Computed values

Compound	Symmetry	System	Functional	Remark	Volume [Å³ per atom]	experiment
C2H2N2S	Pnma, No. 62	-	HSE06+D3(BJ)	-	14	-
zinc-blende BeSe	F-43m	-2% biaxial strain in the (111) plane	WC	-	16	-
half-Heusler CuMgSb	F-43m, No. 216	+3% (001) biaxial strain	PBEsol+D3(BJ)	-	19	unstrained CuMgSb (F-43m): volume = 19.55 Å³/atom (diffraction)
Mg3Pd4Ga2	P-3m1	-2.4% biaxial strain in the (0001) plane	HSE06	-	15	-
CsCl-type RuHf	-	ε_[111] = -1.5%, uniaxial	PET-MAD-S 1.6 (machine-learned potential)	-	17	unstrained RuHf (Pm-3m): volume = 16.90 Å³/atom (diffraction)
TiSe2	P4_2/mnm, No. 136	-	GFN1-xTB (tight binding)	doubtful: it relaxed to a cell whose proportions differ from the given one's by over 8%	21	TiSe2 (P-3m1): volume = 21.60 Å³/atom (diffraction)
Cr5ScN6	C2/m, No. 12	under an applied pressure of 4 GPa	PET-OMat-S (machine-learned potential)	-	9	-
NiSb4Te7	P-3m1	at 6 GPa	optPBE-vdW	-	28	-
Au4In2SbP	I4/mmm, No. 139	-	r2SCAN	-	22	-
GaVF3	Pm-3m, No. 221	-	r²SCAN0	-	14	-
Cr4Ta3	I4/mmm, No. 139	-	HSE06	-	14	-
CuNCO	Cm, No. 8	ε_[010] = +2.4%, uniaxial	PET-MAD-S 1.6 (machine-learned potential)	-	13	-
Cs2BaCd2Se4	C2/m	-	PBEsol	-	34	-
PAs3Te6	P2_1/m, No. 11	-	PET-MAD-S 1.6 (machine-learned potential)	-	32	-
ordered NiGe0.5Si0.5	P2_1/m, No. 11	+2% (001) biaxial strain	WC	-	13	-
Mg2VO3	P-3m1	-	r2SCAN	doubtful: a missing or small moment may come from starting with too little spin, or none	9	-